1T-MoS2 (space group P-3m1), at 2 GPa; mBEEF; N(E) within ~0.2 eV of EF 0.414 states/eV per atom; average band velocity magnitude at EF 3.998 10⁵ m/s
hexagonal WAs (space group P6_3/mmc, no. 194); GGA-PBEsol; N(E) within ~0.2 eV of EF 0.696 states/eV per atom
orthorhombic GeSn3 (space group Pmmn, no. 59); r2SCAN meta-GGA; N(E) within ~0.2 eV of EF 0.039 states/eV per atom
monoclinic Fe3Pt (space group P2/m, no. 10); HSE06 hybrid DFT; N(E) within ~0.2 eV of EF 0.322 states/eV per atom; degree of spin polarisation around EF -30.73 %; max. atomic spin moment ms 3.122 μ_B; vs experimental value: Fe3Pt (ordered fcc, Pm-3m): ordered moment 2.7 μB (for Fe)
tetragonal GdMnSi (space group P4/nmm, no. 129), +0.5% biaxial strain in the (100) plane; r2SCAN meta-GGA; N(E) within ~0.2 eV of EF 0.604 states/eV per atom; degree of spin polarisation around EF -30.17 %; max. atomic spin moment ms 6.929 μ_B
NbRuCo4 (space group F-43m), -0.75% biaxial strain in the (111) plane; GGA-PBEsol; N(E) within ~0.2 eV of EF 1.383 states/eV per atom; degree of spin polarisation around EF -38.79 %; max. atomic spin moment ms 1.321 μ_B; magnetocrystalline anisotropy K per atom (K > 0 for an easy axis) 0.002 meV/atom; magnetocrystalline anisotropy energy density (positive for an easy axis) 0.021 MJ/m³; orbital magnetic moment μL of the most magnetic species 0.064 μ_B
monoclinic Ag4Au5Zn (space group P2/m, no. 10), +1% uniaxial strain along [100], other dimensions held; HSE06 hybrid DFT; N(E) within ~0.2 eV of EF 0.250 states/eV per atom; E_strain 1.802 meV/atom; stress along the uniaxial loading direction (positive for tension) 1.514 GPa
Sr2Ca3Ni2 (space group C2/m); GGA-PBEsol; N(E) within ~0.2 eV of EF 0.509 states/eV per atom; shear modulus (VRH average) 13.04 GPa; VRH Young's modulus 33.34 GPa; polycrystalline Poisson's ratio ν (Hill average) 0.279; longitudinal wave speed cL in a polycrystal 3.599 km/s; shear sound speed (polycrystalline) 1.993 km/s
hexagonal TiMoCo6 (space group P-6m2, no. 187), -3% biaxial strain in the (0001) plane; SCAN; N(E) within ~0.2 eV of EF 0.707 states/eV per atom
NiAg3 (space group P4/nmm); optPBE-vdW; N(E) within ~0.2 eV of EF 0.572 states/eV per atom; degree of spin polarisation around EF -36.83 %; max. atomic spin moment ms 0.390 μ_B
monoclinic Ti2HfMoC4 (space group C2/m, no. 12), +1.5% biaxial strain in the (001) plane; r2SCAN meta-GGA; N(E) within ~0.2 eV of EF 0.324 states/eV per atom; E_strain 8.974 meV/atom; average in-plane stress (σxx + σyy)/2 (tensile > 0) 8.709 GPa
TiAl3-type TaPd3; r2SCAN meta-GGA; N(E) within ~0.2 eV of EF 0.338 states/eV per atom; average band velocity magnitude at EF 5.606 10⁵ m/s; shear modulus (VRH average) 92.68 GPa; VRH Young's modulus 245.2 GPa; single-crystal elastic constant C11 304.9 GPa; single-crystal elastic constant C12 210.0 GPa
tetragonal Ni2Mo2AgCu3 (space group P4mm, no. 99); SG4; N(E) within ~0.2 eV of EF 0.726 states/eV per atom
tetragonal CaMn2P2 (space group I4/mmm, no. 139), +0.5% biaxial strain in the (001) plane; TM; N(E) within ~0.2 eV of EF 0.646 states/eV per atom; degree of spin polarisation around EF -47.35 %; max. atomic spin moment ms 1.227 μ_B; vs experimental value: CaMn2P2 (P-3m1): ordered moment 4.2 μB (for Mn, give or take 0.5, at a low temperature, by neutron diffraction, on a single crystal)
monoclinic CrMnSe4 (space group C2/m, no. 12); GGA-PBEsol; N(E) within ~0.2 eV of EF 0.360 states/eV per atom; degree of spin polarisation around EF 59.41 %; max. atomic spin moment ms 3.321 μ_B
monoclinic Ag2As2SeS5 (space group Cm, no. 8), at 3 GPa; HSE06 hybrid DFT; N(E) within ~0.2 eV of EF 0.302 states/eV per atom
Rh2Ag3 (space group R-3m), at 4 GPa; r2SCAN meta-GGA; N(E) within ~0.2 eV of EF 0.872 states/eV per atom
orthorhombic Ta3Mo5 (space group Imm2, no. 44), at 2 GPa; r2SCAN+rVV10; N(E) within ~0.2 eV of EF 0.466 states/eV per atom
monoclinic FeMnO3 (space group P2_1/m, no. 11); GGA-PBEsol; N(E) within ~0.2 eV of EF 0.367 states/eV per atom; degree of spin polarisation around EF -98.43 %; max. atomic spin moment ms 3.574 μ_B
TaNiGa (space group P-62m); DFT-LDA; N(E) within ~0.2 eV of EF 0.486 states/eV per atom
tetragonal Ta4AlW5 (space group P4/mmm, no. 123), +1.2% biaxial strain in the (100) plane; r2SCAN meta-GGA; N(E) within ~0.2 eV of EF 0.702 states/eV per atom; E_strain 5.245 meV/atom; average in-plane stress (σxx + σyy)/2 (tensile > 0) 4.095 GPa
hexagonal SrAuAs (space group P-6m2, no. 187), +1.2% biaxial strain in the (0001) plane; HSE03+SOC; N(E) within ~0.2 eV of EF 0.143 states/eV per atom; E_strain 3.904 meV/atom; average in-plane stress (σxx + σyy)/2 (tensile > 0) 2.123 GPa
tetragonal CaAg6Sb2 (space group P4/mmm, no. 123); r2SCAN+SOC; N(E) within ~0.2 eV of EF 0.313 states/eV per atom
tetragonal TaCo2Al5 (space group I4/mmm, no. 139), at 1.5 GPa; HISS+SOC; N(E) within ~0.2 eV of EF 0.101 states/eV per atom
MnP-type tungsten phosphide, +3.6% shear strain between [001] and [100]; r2SCAN meta-GGA; N(E) within ~0.2 eV of EF 0.371 states/eV per atom; E_strain 10.78 meV/atom; shear stress 6.476 GPa
hexagonal Hf4AuCdC2 (space group P-6m2, no. 187), on the lattice of Hf4AuZnC2; GGA-PBEsol; N(E) within ~0.2 eV of EF 0.515 states/eV per atom
cubic Sc6In2N (space group Fm-3m, no. 225), +3% biaxial strain in the (111) plane, other dimensions held; r2SCAN-L; N(E) within ~0.2 eV of EF 1.063 states/eV per atom; E_strain 19.34 meV/atom; average in-plane stress (σxx + σyy)/2 (tensile > 0) 5.233 GPa
tetragonal Ta3Mo4 (space group I4/mmm, no. 139); HSE06 hybrid DFT; N(E) within ~0.2 eV of EF 0.462 states/eV per atom
trigonal Co8NiPd (space group P3m1, no. 156); GGA-PBEsol; N(E) within ~0.2 eV of EF 0.865 states/eV per atom; degree of spin polarisation around EF -61.48 %; max. atomic spin moment ms 1.697 μ_B
rhombohedral Au2InSn4 (space group R-3m, no. 166); GGA-PBEsol (remark: doubtful); N(E) within ~0.2 eV of EF 0.416 states/eV per atom
orthorhombic VMn (space group Imma, no. 74); GGA-PBEsol; N(E) within ~0.2 eV of EF 0.709 states/eV per atom; average band velocity magnitude at EF 4.182 10⁵ m/s; shear modulus (VRH average) 119.3 GPa; VRH Young's modulus 310.2 GPa; polycrystalline Poisson's ratio ν (Hill average) 0.301; longitudinal wave speed cL in a polycrystal 7.385 km/s
NiPt2AgAl4 (space group Pmmm); HSE06 hybrid DFT; N(E) within ~0.2 eV of EF 0.247 states/eV per atom